First-principles data

compound; space group; theory; result; observed
Ag2S4SnTl2; Ibam; DFT-HSE06; calculated direct band gap 2.45 eV; -
AlCK; P4/nmm; DFT-r2SCAN; calculated VBM–CBM gap 0.00 eV; -
F4FeNa; I41md; r²SCAN+U; "largest atomic magnetic moment 3.99 μ_B; saturation magnetic polarisation J_s 0.00 T; energy of the lowest non-ferromagnetic order relative to the ferromagnetic state -40 meV per magnetic atom"; -
CsCl-type RhY; -; DFT-r2SCAN; ΔH_f -0.87 eV per atom; formation enthalpy -152.2 kJ/mol (powder, direct synthesis calorimetry at 1473 K)
MnOPY; P4/nmm; DFT-r2SCAN; average volume per atom 16.2 Å^3/atom; -
Li2Se3Sn; P-31m; r²SCAN+rVV10; "density ρ 4.95 g/cm3; energy relative to the most stable decomposition products 26 meV per atom; E_coh per atom 3.39 eV per atom"; Li2Se3Sn (monoclinic): density 4.078 g/cm³ (single crystal, calculated from X-ray cell)
Lu2O3; R-3c; DFT-HSE06; "calculated direct band gap 5.86 eV; density ρ 9.63 g/cm3"; "Lu2O3 (Ia-3): band gap 5.79 eV (optical spectra); Lu2O3 (cubic, Ia-3): density 9.41 g/cm³ (298 K)"
Co3O10V2; R-3m; DFT-r2SCAN; "density ρ 3.76 g/cm3; energy relative to the most stable decomposition products 129 meV per atom; E_coh per atom 5.15 eV per atom; density of states at the Fermi level 0.08 per eV per atom"; -